Computed values

- Ca1 O2 Zn1 (No. 63): rigid-ion Morse (force field) atomic volume 12.4 Å³/atom
- As6 In7 P1 (No. 160), under uniaxial strain of +2% in the [11-20] direction: PBEsol atomic volume 28.0 Å³/atom
- hexagonal zinc(II) sulfide: vdW-DF-cx atomic volume 20.0 Å³/atom; vs observed: volume = 19.81 Å³/atom (diffraction)
- In1 O3 Sc1 (No. 148): r²SCAN atomic volume 12.2 Å³/atom
- GaAlAs2 (P3m1): r²SCAN atomic volume 22.8 Å³/atom
- D022 NbAl3 (I4/mmm), -0.8% biaxial strain in the (110) plane: r2SCAN+D3(BJ) atomic volume 15.3 Å³/atom
- thortveitite-type indium germanate, (001) biaxial strain, ε = +0.5%: r²SCAN atomic volume 13.0 Å³/atom; vs observed: unstrained In2Ge2O7 (C2/m): volume = 12.73 Å³/atom (300 K, diffraction)
- Au1 Pd1 Ti6 (No. 200): r²SCAN atomic volume 16.3 Å³/atom
- B1 In4 P1 Sb4 (No. 160): HSE06 atomic volume 30.4 Å³/atom
- ordered Ga0.25Al0.75P0.25As0.75 (No. 8): rMS-RPBEl atomic volume 22.8 Å³/atom
- Ag1 Ti4 (No. 139): PBEsol atomic volume 16.6 Å³/atom
- Ag1 Al1 Ge1 S4 (No. 82): PBEsol atomic volume 21.3 Å³/atom
- Nb1 S2 Se2 Sn1 (No. 187): LDA atomic volume 20.5 Å³/atom
- ordered In0.75Ga0.25 (No. 221): PET-OMat-S (machine-learned potential) atomic volume 25.2 Å³/atom
- Ni2 W1 (No. 191): PBEsol atomic volume 12.0 Å³/atom
- Al1 Cu2 Si1 Zn4 (No. 187): PBEsol atomic volume 14.1 Å³/atom